Calculated properties

cubic Mo$_6$PtAl in Pm-3, -1.5% [110] uniaxial strain / PBE / DOS within ~0.2 eV of E$_F$ 0.534 states/eV per atom
trigonal Ga$_2$CS in P3m1, +3% biaxial strain in (0001), no Poisson relaxation / r2SCAN / calculated band gap E$_g$ 1.44 eV
NiAs-type MnSe in P6$_3$/mmc, ε$_{biax}$ = +1% in the (0001) plane / PBEsol / magnetic moment per atom 0.00 Bohr magnetons per atom
Al3B5As8 in Cm, -2% biaxial strain in the (010) plane / r2SCAN / a-axis length 12.46 Å / unit-cell edge length b 3.615 Å / c 11.98 Å / ρ 4.522 g/cm³ / mean distance to the closest neighbouring atom 2.044 Å / smallest first-neighbour distance of aluminum 2.130 Å
trigonal In$_2$TeSe in P3m1 / r2SCAN+D3(BJ) / conduction-band effective mass 0.10 m_e
monoclinic Ag$_2$CoSnO$_4$ in C2/m, FM spin arrangement / r2SCAN (remark: doubtful) / DOS within ~0.4 eV of E$_F$ 0.073 states/eV per atom / spin polarization near E$_F$ -62.82 %
orthorhombic CsCdClI$_2$ in Pmmm / PET-OMat-S (machine-learned potential) / bulk modulus 18 GPa
tetragonal LaNi$_2$P$_2$ in I4/mmm / r2SCAN / DOS within ~0.2 eV of E$_F$ 0.367 states/eV per atom
hexagonal GaN, ε$_{biax}$ = +1.5% in the (11-20) plane / PBE+D3 / strain energy 5.975 meV/atom / average in-plane stress (σ$_{xx}$ + σ$_{yy}$)/2 (tensile > 0) 5.213 GPa
monoclinic Ni$_3$Ag$_3$Bi$_2$ in Pm / PET-OMat-S (machine-learned potential) / lowest optical phonon frequency at Γ (imaginary shown as negative) 50.10 1/cm
In3GaP4 in R3m / r2SCAN / calculated band gap E$_g$ 0.76 eV [measured: In0.75Ga0.25P (P63mc): band gap = 1.6 eV (nanostructure, 10 K, photoluminescence assigned to band-to-band emission)]
CuPt-ordered Ga$_2$PAs / HSE06 / calculated band gap E$_g$ 1.59 eV [measured: Ga2PAs (alloy, F-43m): band gap = 2.0 eV (300 K)]
rhombohedral Ge$_2$STe in R-3m / PET-OMAD-S (machine-learned potential) / bulk modulus 62 GPa
Al2Ga2SiO8 in C2/m / HSE06@PBE / calculated E$_g$ (direct) 5.078 eV
orthorhombic PtCo$_3$Si$_4$ in Amm2 / PBEsol / formation energy from the elements -0.54 eV per atom
cubic BaZrO3 in Pm-3m, +4.5% biaxial strain in the (001) plane, other dimensions held / GW (G0W0@PBE) / calculated band gap E$_g$ 4.16 eV [measured: unstrained BaZrO3 (Pm-3m): band gap = 5.02 eV (powder, diffuse reflectance)]
monoclinic HfTi$_2$SiO$_8$ in C2/m, ε$_{biax}$ = -1% in the (001) plane / PBE / a-axis length 8.970 Å / unit-cell edge length b 5.926 Å / c 4.669 Å / ρ 5.759 g/cm³ / mean distance to the closest neighbouring atom 1.876 Å / smallest first-neighbour distance of silicon 1.781 Å
Sr3CaNb2O9 in P-3m1 / MACE-MPA-0+D3(BJ) (machine-learned potential) / average volume per atom 14.4 Å3/atom
Pb5S3Te2 in R-3m, +1.6% biaxial strain in the (0001) plane / MACE-MPA-0 (machine-learned potential) / strain energy 2.815 meV/atom / average in-plane stress (σ$_{xx}$ + σ$_{yy}$)/2 (tensile > 0) 0.922 GPa
α-CsCl in Pm-3m, +1% biaxial strain in the (111) plane, other dimensions held / revPBE+D3 / strain energy 1.056 meV/atom / average in-plane stress (σ$_{xx}$ + σ$_{yy}$)/2 (tensile > 0) 0.421 GPa
tetragonal MnAu$_2$ in I4/mmm, ε$_{biax}$ = +1.6% in the (001) plane / vdW-DF-cx / calculated band gap E$_g$ 0.00 eV
rutile GeO$_2$, +2% [001] uniaxial strain / PET-OMat-S+D3(BJ) (machine-learned potential) / average volume per atom 9.7 Å3/atom [measured: unstrained GeO2 (P42/mnm): volume = 9.22 Å³/atom (diffraction)]
Rb3Cl2Br in P-6m2 / PBEsol / calculated band gap E$_g$ 4.13 eV
rhombohedral Zn$_2$HfGeO$_6$ in R3, P = 4 GPa / PET-OMAD-S (machine-learned potential) / average volume per atom 10.3 Å3/atom